{"compound": "Bi₂Sr₃Se₆", "space_group": "R-3m", "system": "uniaxial strain ∥ [1-100]: -1%", "method": "MACE-MPA-0+D3(BJ) (machine-learned potential)", "lowest Γ-point phonon frequency excluding acoustic modes (imaginary reported as negative) [cm-1]": 26.55}
{"compound": "AgCuGa2Te3S", "space_group": "Cm", "system": "+3% biaxial strain in the (001) plane, other dimensions held", "method": "PET-MAD-S 1.6+D3(BJ) (machine-learned potential)", "remark": "without LO-TO splitting", "highest-frequency Γ mode without LO–TO splitting [cm-1]": 281}
{"compound": "ordered Cs₀.₅Rb₀.₅Au", "space_group": "P4/mmm", "method": "PET-OMAD-S (machine-learned potential)", "remark": "without LO-TO splitting", "highest-frequency Γ mode without LO–TO splitting [cm-1]": 87}
{"compound": "HfCu₂P₂", "space_group": "P-3m1", "method": "HSE03", "volume [Å3/atom]": 15}
{"compound": "Sn₂Sb₂Se₅", "space_group": "Cm", "method": "DFT-r2SCAN", "average distance from Se to its 4 nearest neighbors [Å]": 2.898}
{"compound": "Ca2Co3Au", "space_group": "R-3m", "method": "DFT-HSE06", "remark": "without LO-TO splitting", "highest-frequency Γ mode without LO–TO splitting [cm-1]": 240}
{"compound": "InZnY₂", "space_group": "Amm2", "method": "HSE12", "electronic DOS in a window of about ±0.2 eV centered on the Fermi energy [states/eV per atom]": 0.481, "average Fermi velocity [10⁵ m/s]": 4.549}
{"compound": "WHf₄", "space_group": "I4/m", "method": "vdW-DF3-opt1", "electronic DOS in a window of about ±0.2 eV centered on the Fermi energy [states/eV per atom]": 1.213}
{"compound": "SnCdCa", "space_group": "P6₃mc", "method": "DFT-r2SCAN", "remark": "without LO-TO splitting", "highest-frequency Γ mode without LO–TO splitting [cm-1]": 202}
{"compound": "ordered Rb₂Te₀.₅Se₀.₅", "space_group": "P4/mmm", "method": "DFT-r2SCAN", "volume [Å3/atom]": 48}
{"compound": "ScRhCuSi2", "space_group": "F222", "method": "r2SCAN+SOC", "volume [Å3/atom]": 15}
{"compound": "AlCuPd₂", "space_group": "I4/mmm", "method": "DFT (LDA)", "electronic DOS in a window of about ±0.2 eV centered on the Fermi energy [states/eV per atom]": 0.228, "average Fermi velocity [10⁵ m/s]": 10.21}
{"compound": "AgLi₂NaI₄", "space_group": "I-42m", "system": "uniaxial strain ∥ [110]: -3%", "method": "DFT-r2SCAN", "volume [Å3/atom]": 36}
{"compound": "InHg₂CuTe₄", "space_group": "Cm", "system": "(010) in-plane biaxial strain of +1.2%", "method": "DFT-HSE06", "theoretical minimum direct energy gap [eV]": 0.287}
{"compound": "Be2Sn2P3Sb", "space_group": "C2", "method": "DFT-r2SCAN", "volume [Å3/atom]": 22}
{"compound": "ordered Sc₀.₂₅In₀.₅Al₀.₂₅N", "space_group": "I-4", "method": "CAM-B3LYP", "theoretical energy band gap [eV]": 5.7}
{"compound": "L12 SnPt₃", "space_group": "Pm-3m", "method": "DFT-r2SCAN", "electronic DOS in a window of about ±0.4 eV centered on the Fermi energy [states/eV per atom]": 0.316, "max. Γ phonon freq. (computed cell) [cm-1]": 178.4}
{"compound": "Al₃PdAg₂Zr₃", "space_group": "P-62m", "method": "DFT-PBEsol", "volume [Å3/atom]": 18}
{"compound": "Au₂InSb", "space_group": "R-3m", "method": "PET-OMat-S (machine-learned potential)", "remark": "doubtful: it relaxed to a cell whose proportions differ from the given one's by over 8%", "lowest Γ-point phonon frequency excluding acoustic modes (imaginary reported as negative) [cm-1]": 72.15}
{"compound": "GaBiO₃", "space_group": "Pcca", "system": "(010) in-plane biaxial strain of +0.75%", "method": "DFT-r2SCAN", "total energy per atom referenced to zero strain [meV per atom]": 0.602, "average in-plane stress (tensile positive) [GPa]": 0.908}
{"compound": "TiGe₃C₄", "space_group": "P3m1", "method": "PET-OMAD-S (machine-learned potential)", "remark": "without LO-TO splitting", "highest-frequency Γ mode without LO–TO splitting [cm-1]": 742}
{"compound": "titanium nitride", "space_group": "Pm-3m", "method": "PET-OMAD-S (machine-learned potential)", "volume [Å3/atom]": 11, "lab value": "TiN (Fm-3m): volume 9.49 Å³/atom (diffraction)"}
{"compound": "NbPt", "space_group": "P4/mmm", "system": "on the lattice of NbRh", "method": "MS2", "electronic DOS in a window of about ±0.2 eV centered on the Fermi energy [states/eV per atom]": 0.685, "average Fermi velocity [10⁵ m/s]": 5.972}
{"compound": "MoTiSnS₅Se", "space_group": "Cm", "method": "DFT (LDA)", "electronic DOS in a window of about ±0.4 eV centered on the Fermi energy [states/eV per atom]": 0.472}